Calculations on perovskite Mn2CrSbO6 with r2SCAN+U yield a volume of 10.6 A^3/atom. As measured, it has a volume of 10.63 Å³/atom (300 K, diffraction).

With r2SCAN+U, we obtain for monoclinic CuWO3F2 (P21/m) a volume of 12.7 A^3/atom.

With HSE06+D3, we obtain for monoclinic Cd3Te2S (Cc) a volume of 30.1 A^3/atom.

Calculations on Cu4SnGe (Cmcm) with r²SCAN yield a volume of 14.4 A^3/atom.

Calculations on cubic V3Ga2N (P4132) with r²SCAN yield a volume of 11.8 A^3/atom.

Calculations on tetragonal KBa4O5 (I4/m) with r2SCAN+rVV10 yield a volume of 20.4 A^3/atom.

With r²SCAN, we obtain for orthorhombic RbAu3Ga2 (Pnma) a volume of 22.2 A^3/atom. As measured, it has a volume of 21.82 Å³/atom (293 K, diffraction).

With r²SCAN, we obtain for orthorhombic Y2CdN (Cmcm) a volume of 20.2 A^3/atom.

With HSE, we obtain for monoclinic Hg2ZnS3 (Cc) a volume of 23.7 A^3/atom.

Calculations on rhombohedral GaSiTe (R-3m) with rev-vdW-DF2 yield a volume of 26.9 A^3/atom.

Calculations on AlTi3N2 (P63/mmc) with r²SCAN yield a volume of 11.8 A^3/atom.

Calculations on tetragonal Pd2InAl (P4/mmm) with GGA-PBEsol yield a volume of 15.6 A^3/atom.

Calculations on monoclinic HgBiSb (Cm) with r2SCAN+rVV10 yield a volume of 30.2 A^3/atom.

With GGA-PBEsol, we obtain for orthorhombic Pr4GaGe3 (Pmm2) a volume of 25.2 A^3/atom.

Calculations on HoPtBi (F-43m) with r²SCAN yield a volume of 24.7 A^3/atom.

With r²SCAN, we obtain for CoAs2 (P21/c) a volume of 15.3 A^3/atom. As measured, it has a volume of 15.42 Å³/atom (diffraction).